MACE-MPA-0 (machine-learned potential) run on HfZr2TiO8 (Fmm2, no. 42), S_O (4-fold site), 1 in every 16 substituted finished: substitution energy = 4.0 eV
PBE+D3(BJ) run on Pt2SSe2Te (Pm, no. 6) finished: unit cell dimension a = 4.873 Å, b = 3.789 Å, cell length c = 6.576 Å
PBE+D3(BJ) run on WReSe4 (P-1, no. 2), sheet, 2 layers thick (remark: doubtful: the cells may differ in a second way, such as a distortion that only some of them made, so their differences needn't come from the stated change) finished: average nearest-neighbour interatomic distance = 2.518 Å, thickness d from the bottommost to the topmost atom = 10.15 Å, average spacing between adjacent layers = 6.409 Å
DFT (PBEsol) run on OsRuB4 (Pmm2, no. 25) (remark: without LO-TO splitting) finished: highest-frequency Γ mode without LO–TO splitting = 846 cm^-1
PET-OMat-S (machine-learned potential) run on NiCuSe2S2 (P2/m, no. 10) finished: lowest Γ-point phonon frequency excluding acoustic modes (imaginary reported as negative) = 37.63 cm^-1
DFT (PBEsol) run on Fe3Si (Fm-3m), (110) surface, 7.9 Å film finished: surface formation energy = 2.6 J/m2
MACE-MPA-0+D3(BJ) (machine-learned potential) run on (11-20) CuPt-type In0.5Al0.5P surface, slab thickness = 8.0 Å finished: surface formation energy = 0.9 J/m2
DFT (PBE) run on antifluorite Li2S finished: ΔEf = -1.4 eV/atom [lab value: formation enthalpy -441.4 kJ/mol (298 K)]
DFT (LDA) run on BiCl4 (Cmmm, no. 65) (remark: doubtful: it relaxed to a cell whose proportions differ from the given one's by over 8%) finished: mean atomic volume = 26 Å³ per atom
PBE+D3(BJ) run on WMo2ReS8 (Pm), sheet, 2 layers finished: D(E) averaged from about 0.2 eV below to about 0.2 eV above EF = 0.436 states/eV per atom
DFT (PBE) run on Ge5SiAsP5, sheet finished: theoretical max. energy gap near EF = 1.517 eV, theoretical energy of the lowest unoccupied state relative to the highest occupied state = 1.517 eV
DFT (PBE) run on MoP (P3m1, no. 156), P_i×, calculated in a cell of 36 atoms finished: maximum host-atom displacement = 0.321 Å
DFT (PBE) run on Cd2Zn3S4Se (R3m, no. 160), As_S (site 1 of 4), 25% As-doped finished: theoretical energy of the lowest unoccupied state relative to the highest occupied state = 0.000 eV
rev-vdW-DF2 run on (100) SnPbGe2 surface (Pmn21, no. 31), slab thickness = 6.6 Å finished: work function φ = 4.8 eV
DFT (PBEsol) run on WMo (Cmmm), (100) surface, 6.3 Å film finished: work function φ = 4.1 eV
DFT (PBE) run on Mn2NF (R-3m), Cl substituting for F, 1 in 7 (remark: not the ground state; doubtful) finished: maximum site-projected spin moment = 3.522 Bohr magnetons